DFT results

AlB7N8 (P-6m2, No. 187), at 6 GPa; PBE+D3(BJ); volume: 8.7 Å³/atom
PbSiGe2 (P-4m2, No. 115), +1% uniaxial strain along [110]; AM05; volume: 26.3 Å³/atom
LaFeSi (P4/nmm, No. 129), -1% uniaxial strain along [110]; r2SCAN meta-GGA; volume: 20.0 Å³/atom
HfW2CN2 (P3m1, No. 156), at 6 GPa; r2SCAN meta-GGA; volume: 10.6 Å³/atom
Cu2InGaSe4 (I-4, No. 82), +1% biaxial strain in the (001) plane; DFT-LDA; volume: 22.8 Å³/atom
Au5Ga (R32), -1% biaxial strain in the (11-20) plane; MACE-MPA-0 (machine-learned potential); volume: 17.9 Å³/atom
ScGa2AlN4 (P-42m, No. 111); DFT (PBEsol); volume: 11.8 Å³/atom
CuSb4AlTe8 (C2/m), +2% uniaxial strain along [010]; rev-vdW-DF2; volume: 29.8 Å³/atom
Hg4SSe3 (Cm, No. 8); DFT (PBEsol) (remark: doubtful); volume: 28.2 Å³/atom
NaMoO3 (R-3c, No. 167), +0.5% biaxial strain in the (0001) plane; DFT (PBEsol); volume: 11.5 Å³/atom
GaBiTe4 (P2/m, No. 10); PBE+D3(BJ); volume: 29.7 Å³/atom
MgZnSi2O6 (R3, No. 146); SevenNet-l3i5 (machine-learned potential); volume: 9.2 Å³/atom
Ca2ZrTiO6 (I4/m, No. 87); WC; volume: 12.1 Å³/atom
LiAuS (Fddd, No. 70), +3% biaxial strain in the (100) plane; DFT (PBE); volume: 20.0 Å³/atom; vs observed: unstrained LiAuS (Fddd): volume = 18.69 Å³/atom (153 K, diffraction)
Cd6SeTe5 (P-3m1, No. 164); PET-MAD-S 1.6 (machine-learned potential); volume: 27.3 Å³/atom
Mg2Zn3O5 (Imm2, No. 44); AM05; volume: 12.0 Å³/atom